{"compound": "In6As5Sb", "space_group": "#156", "method": "PBEsol", "energy of formation [eV per atom]": -0.16}
{"compound": "HfTi3O8", "space_group": "#8", "system": "(001)-plane biaxial strain: -0.75%", "method": "GFN1-xTB (tight binding)", "mean electron mass [electron masses]": 2.02}
{"compound": "Sr2OSe", "space_group": "#166", "method": "PBE+D3(BJ)", "volume [Å³ per atom]": 23.0}
{"compound": "SrCaTiZrO6", "space_group": "F-43m", "method": "PBE", "mean electron mass [electron masses]": 0.61}
{"compound": "VMn2O6", "space_group": "#64", "method": "r²SCAN", "largest spin moment on one atom [μB]": 3.710}
{"compound": "CaCNSb", "space_group": "#160", "system": "at 0.5 gigapascals", "method": "PBEsol", "change in volume [%]": -1.898}
{"compound": "NbMo2", "space_group": "#164", "method": "PBEsol+SOC", "density of states within about 0.2 eV of the Fermi level [states/eV per atom]": 0.545}
{"compound": "Co2Si", "space_group": "P63/mmc", "system": "at 3 GPa", "method": "WC", "density of states within about 0.2 eV of the Fermi level [states/eV per atom]": 0.906}
{"compound": "theta-Al2O3", "method": "PBE+D3", "hole mass (harmonic mean over directions) [m_e]": 3.924}
{"compound": "Ba3SrO4", "space_group": "#221", "system": "+3% [001] uniaxial strain", "method": "optB88-vdW", "hole mass (harmonic mean over directions) [m_e]": 0.930, "energy relative to the unstrained cell [meV/atom]": 6.759, "uniaxial stress, positive in tension [GPa]": 3.325}
{"compound": "Ti2CrN3", "space_group": "#164", "system": "+4.5% [0001] uniaxial strain, lateral dimensions fixed", "method": "PBE", "mean distance to the nearest neighbour [Å]": 2.126, "shortest distance from Ti to its first shell of neighbours [Å]": 2.142, "longest distance from Ti to its first shell of neighbours [Å]": 2.157}
{"compound": "CsRbMg2Br6", "space_group": "#187", "method": "LDA", "volume [Å³ per atom]": 29.7}
{"compound": "SrMnSi2O7", "space_group": "#63", "method": "r²SCAN", "largest spin moment on one atom [μB]": 2.550}
{"compound": "Ge3SiO8", "space_group": "#65", "system": "+1.5% equibiaxial strain in (001), other strain components zero", "method": "r²SCAN", "mean distance to the nearest neighbour [Å]": 1.839, "shortest distance from Ge to its first shell of neighbours [Å]": 1.875, "longest distance from Ge to its first shell of neighbours [Å]": 1.952}
{"compound": "Sn2SeO3", "space_group": "#166", "method": "PBEsol", "elastic constant C33 [GPa]": 159.1, "elastic constant C44 [GPa]": 44.82, "Poisson's ratio (Hill average)": 0.264, "longitudinal speed of sound in a polycrystal [km/s]": 4.758, "transverse speed of sound in a polycrystal [km/s]": 2.693, "elastic Debye temperature [K]": 346.6}
{"compound": "V9Ga10Al2", "space_group": "#12", "method": "PBE", "energy of formation [eV per atom]": -0.18}
{"compound": "Ta2VSi6", "space_group": "C222", "method": "PET-OMat-S (machine-learned potential)", "shear modulus (Hill average) [GPa]": 128.6, "Young's modulus (Hill average) [GPa]": 311.4}
{"compound": "ZnSiPSb", "space_group": "#25", "method": "PBE", "lowest optical phonon at the zone centre (negative if imaginary) [cm⁻¹]": -84.46}
{"compound": "WVTe4", "system": "sheet", "method": "PBEsol", "remark": "doubtful", "work function [eV]": 4.72}
{"compound": "tetragonal Mo2N", "system": "(001)-plane biaxial strain: -1%", "method": "PET-OMat-S (machine-learned potential)", "volume [Å³ per atom]": 11.9, "observed": "unstrained Mo2N (I41/amd): volume = 11.76 Å³/atom (diffraction)"}
{"compound": "LaScO3", "space_group": "#156", "method": "r²SCAN", "energy of formation [eV per atom]": -3.65}
{"compound": "AlN", "method": "r2SCAN0", "computed band gap [eV]": 6.72, "observed": "band gap = 6.0 eV (wurtzite, 300 K)"}
{"compound": "monoclinic ZrO2", "space_group": "P21/c", "method": "PBEsol", "computed band gap [eV]": 3.60, "observed": "band gap = 5.3 eV"}
{"compound": "GeSi4C5", "space_group": "#156", "method": "GFN1-xTB (tight binding)", "hole mass (harmonic mean over directions) [m_e]": 0.847}